{"compound": "Cd2Sn3O8", "space_group": "C2/m", "method": "r2SCAN", "atomic volume [Å^3/atom]": 13.6}
{"compound": "MgGd3O", "space_group": "Pm-3m", "method": "N12", "remark": "not the ground state", "atomic volume [Å^3/atom]": 23.5}
{"compound": "CsBrF6", "space_group": "R-3m", "system": "+0.75% biaxial strain in the (11-20) plane", "measured": "unstrained CsBrF6 (R-3): volume = 17.48 Å³/atom (diffraction)", "method": "PBEsol", "atomic volume [Å^3/atom]": 19.5}
{"compound": "W5Ag", "space_group": "Cmmm", "method": "PET-OMat-S (machine-learned potential)", "atomic volume [Å^3/atom]": 16.4}
{"compound": "CuGeSbTe", "space_group": "R3m", "method": "HSE06", "atomic volume [Å^3/atom]": 27.3}
{"compound": "ordered Ba0.5Sr0.5Fe2PAs", "space_group": "Amm2", "method": "r2SCAN", "atomic volume [Å^3/atom]": 18.0}
{"compound": "Hf5Cr", "space_group": "Cmmm", "method": "HSE12s", "atomic volume [Å^3/atom]": 21.0}
{"compound": "ZnSnPAs", "space_group": "I212121", "method": "PET-MAD-S 1.6+D3(BJ) (machine-learned potential)", "atomic volume [Å^3/atom]": 23.5}
{"compound": "Ru2AuAl3", "space_group": "Cmmm", "method": "r2SCAN", "atomic volume [Å^3/atom]": 13.9}
{"compound": "ScLiZnAl", "space_group": "F-43m", "method": "SCAN", "atomic volume [Å^3/atom]": 16.0}
{"compound": "La2Ni3Ge", "space_group": "P-6m2", "system": "under biaxial strain of -1% in the (0001) plane", "method": "HSE06", "atomic volume [Å^3/atom]": 19.8}
{"compound": "Na2LiSbS4", "space_group": "P-42m", "method": "optB86b-vdW", "atomic volume [Å^3/atom]": 35.7}